Computed values

Within DFT (PBEsol), Fe2Tl (Cmmm) (remark: not the ground state) is found to have an average volume per atom of 15 A^3/atom.
Within PET-OMAD-S (machine-learned potential), CuAu-ordered Ga2PAs is found to have an average volume per atom of 21 A^3/atom.
diopside (calcium magnesium metasilicate) was studied in rigid-ion Morse (force field), where its average volume per atom equals 11 A^3/atom. When it is measured, the volume is 10.98 Å³/atom (diffraction).
N3 Ta1 Ti1 W1 (P-6, #174) was studied in DFT (PBEsol), where its average volume per atom equals 11 A^3/atom.
Within optB88-vdW, cubic lead titanate (Pm-3m, #221) is found to have an average volume per atom of 13 A^3/atom. In experiments on PbTiO3 (P4mm), the volume is 12.66 Å³/atom (90 K, diffraction).
Within r2SCAN meta-GGA, Mo1 N2 Ti2 V1 (Imm2, #44) (+2% uniaxial strain along [010]) is found to have an average volume per atom of 12 A^3/atom.
NiAg (R-3m) was studied in r2SCAN meta-GGA, where its average volume per atom equals 14 A^3/atom.
AuO2 (Fmmm) was studied in r2SCAN+rVV10, where its average volume per atom equals 16 A^3/atom.
Within DFT (PBEsol), Ga2 In1 P3 (P63mc, #186) is found to have an average volume per atom of 22 A^3/atom.
Within DFT (PBE), Cd1 Co4 Mg1 O8 (F-43m, #216) is found to have an average volume per atom of 10 A^3/atom.
Within SCAN, As1 In2 Sb1 (P3m1, #156) is found to have an average volume per atom of 31 A^3/atom.
Within DFT (PBEsol), C1 P2 Ti4 (P-62m, #189) is found to have an average volume per atom of 13 A^3/atom.
zinc blende ZnS was studied in PET-MAD-S 1.6+D3(BJ) (machine-learned potential), where its average volume per atom equals 19 A^3/atom. Measurements on it find a volume of 19.84 Å³/atom (diffraction).
Within SevenNet-l3i5 (machine-learned potential), TaNb2P3 (Amm2) is found to have an average volume per atom of 16 A^3/atom.
Ca2 S4 Sn1 (Ama2, #40) was studied in DFT (PBE), where its average volume per atom equals 25 A^3/atom.
Cd2 Mg3 Se6 Zn1 (P1, #1) (P1 order with 50% unlike pairs) was studied in DFT (PBEsol), where its average volume per atom equals 26 A^3/atom.